According to r2SCAN+D3(BJ)-ATM, neutral In on the Ga site (site 2 of 2) in Ga1 In1 N3 Sc1 (space group C2) (periodic cell with 36 atoms) has a computed widest gap near the Fermi level of 2.468 eV and a computed gap between filled and empty levels of 2.468 eV. At the GGA-PBEsol level, Al1 Ga1 Mg1 O4 (space group C2/m) shows a computed widest gap near the Fermi level of 3.682 eV and a computed gap between filled and empty levels of 3.682 eV. According to HSE03, Co2 O7 P2 (space group C2/m) has a computed widest gap near the Fermi level of 4.109 eV, a computed gap between filled and empty levels of 4.109 eV and a largest spin moment on one atom of 2.725 μB. At the GGA-PBEsol level, Cd1 Se4 Zn3 (space group P-4m2) shows a computed widest gap near the Fermi level of 0.943 eV and a computed gap between filled and empty levels of 0.943 eV. Experimentally, Cd1 Se4 Zn3 (alloy, F-43m) has a band gap of 2.46 eV (film, 15 K, photoluminescence). According to HSE06, Ta substituting for Sc in Sc4C3 (space group I-43d) (1 in 16) has a computed widest gap near the Fermi level of 0.672 eV and a computed gap between filled and empty levels of 0.000 eV. At the HSE06 level, Al1 As3 Ga4 P2 (space group Imm2) shows a computed widest gap near the Fermi level of 1.938 eV and a computed gap between filled and empty levels of 1.938 eV. At the CAM-B3LYP level, LiInP2O7 (space group P21) shows a computed widest gap near the Fermi level of 9.505 eV and a computed gap between filled and empty levels of 9.505 eV. According to r²SCAN, a neutral native Se interstitial in Ca5 Se4 Te1 (space group I4/m) (periodic cell with 30 atoms) has a computed widest gap near the Fermi level of 2.481 eV and a computed gap between filled and empty levels of 2.481 eV. According to DD-RSH-CAM, Mg1 O2 Zn1 (space group Pmc21) has a computed widest gap near the Fermi level of 5.326 eV and a computed gap between filled and empty levels of 5.326 eV. Experiment gives Mg0.5Zn0.5O (alloy) a band gap of 4.5 eV (film). At the rSCAN level, C2 Hf1 Si1 (space group P63mc) shows a computed widest gap near the Fermi level of 1.222 eV and a computed gap between filled and empty levels of 1.222 eV. According to GGA-PBEsol, an Al-on-Cd substitution (site 1 of 3) in Cd3 Hg1 S6 Zn2 (space group P3m1) (site fraction 1/12) has a computed widest gap near the Fermi level of 0.511 eV and a computed gap between filled and empty levels of 0.000 eV. According to GW (G0W0@HSE06), a neutral Mn-on-Sr antisite in SrB2MnO6 (space group R-3) (40-atom cell) has a computed widest gap near the Fermi level of 4.053 eV and a computed gap between filled and empty levels of 4.053 eV. According to r2SCAN+D3(BJ)-ATM, As1 Ga4 P2 Sb1 (space group P2221) has a computed widest gap near the Fermi level of 0.977 eV and a computed gap between filled and empty levels of 0.977 eV. At the TASK level, SrWO4 (space group C2/c) shows a computed widest gap near the Fermi level of 5.552 eV and a computed gap between filled and empty levels of 5.552 eV. At the HSE06 level, Ni substituting for Ga in wurtzite GaAs (space group P63mc) (1 in 18) (remark: doubtful: the moment doesn't fit the electron count, so bands are partly filled on this k-mesh) shows a computed widest gap near the Fermi level of 0.442 eV, a computed gap between filled and empty levels of 0.000 eV, a net spin moment of the cell of 2.25 μB and a largest spin moment on one atom of 1.284 μB. When undoped GaAs (phase not stated) is measured, the band gap is 1.42 eV (298 K, direct, intrinsic). At the HSE06 level, In3GaAl2Sb6 (space group Pmm2) shows a computed widest gap near the Fermi level of 0.867 eV and a computed gap between filled and empty levels of 0.867 eV. At the MVS level, the neutral Sr vacancy (next to 4 H and 5 O) in Al1 H1 O3 Sr2 (space group I4mm) (periodic cell with 35 atoms) (remark: doubtful: the moment doesn't fit the electron count, so bands are partly filled on this k-mesh) shows a computed widest gap near the Fermi level of 4.674 eV and a computed gap between filled and empty levels of 0.000 eV. At the HSE06 level, cubic CdS (space group F-43m) shows a computed widest gap near the Fermi level of 2.130 eV and a computed gap between filled and empty levels of 2.130 eV. In the lab, it shows a band gap of 2.42 eV (sphalerite, 298 K). At the HSE06 level, a Si-on-As substitution (site 2 of 5) in Al5 As5 In1 Sb1 (space group Pm) (site fraction 1/20) shows a computed widest gap near the Fermi level of 1.081 eV and a computed gap between filled and empty levels of 0.000 eV. At the r²SCAN level, the neutral Sr vacancy (site 2 of 2) in As1 Sr1 (space group P-6m2) (periodic cell with 32 atoms) shows a computed widest gap near the Fermi level of 0.289 eV and a computed gap between filled and empty levels of 0.000 eV. According to HSE06, As1 Ge16 P15 Ru4 (space group P1) has a computed widest gap near the Fermi level of 1.901 eV and a computed gap between filled and empty levels of 1.901 eV. According to r2SCAN+D3(BJ)-ATM, a neutral Ga vacancy (site 2 of 2) in Ga3AlSb4 (space group C2221) (32-atom cell) has a computed widest gap near the Fermi level of 0.467 eV and a computed gap between filled and empty levels of 0.000 eV. At the HSE06 level, Fe2 K2 O5 Rb4 (space group Cm) shows a computed widest gap near the Fermi level of 2.640 eV, a computed gap between filled and empty levels of 2.640 eV and a largest spin moment on one atom of 3.383 μB. According to HSE12s, Ag1 Na1 Se4 Y2 (space group P2/m) has a computed widest gap near the Fermi level of 2.589 eV and a computed gap between filled and empty levels of 2.589 eV. According to GAM, a Zr-on-Y substitution in H1 O1 S1 Y1 (space group P21/m) (site fraction 1/8) has a computed widest gap near the Fermi level of 2.298 eV and a computed gap between filled and empty levels of 0.155 eV. At the BLYP level, an As-on-Te substitution (4-fold site) in Cd3 Hg3 Se2 Te4 (space group P1) (site fraction 1/8) shows a computed widest gap near the Fermi level of 0.334 eV and a computed gap between filled and empty levels of 0.000 eV. According to PBE0-1/3, Mo1 S6 Te2 W3 (space group P3m1) has a computed widest gap near the Fermi level of 1.067 eV and a computed gap between filled and empty levels of 1.067 eV. According to sX-LDA, a neutral O interstitial in BaHBr2 (space group P2/m) (32-atom cell) has a computed widest gap near the Fermi level of 5.210 eV and a computed gap between filled and empty levels of 5.210 eV. According to HISS, neutral Si on the Ge site (6-fold site) in Ge3 N8 Si2 Sn1 (space group C2/m) (periodic cell with 28 atoms) has a computed widest gap near the Fermi level of 3.859 eV and a computed gap between filled and empty levels of 3.859 eV. According to HISS, AsS (space group P212121) has a computed widest gap near the Fermi level of 2.526 eV and a computed gap between filled and empty levels of 2.526 eV. As measured, AsS (α-realgar, P21/c) has a band gap of 2.4 eV. At the HSE06 level, a Pb-on-Bi substitution (site 2 of 2) in Bi4 Si1 Te7 (space group P-3m1) (6.25% Pb doping) shows a computed widest gap near the Fermi level of 0.669 eV and a computed gap between filled and empty levels of 0.000 eV. At the r2SCAN+D3(BJ) level, Ga8Te4Se3S (space group P1) shows a computed widest gap near the Fermi level of 0.838 eV and a computed gap between filled and empty levels of 0.838 eV.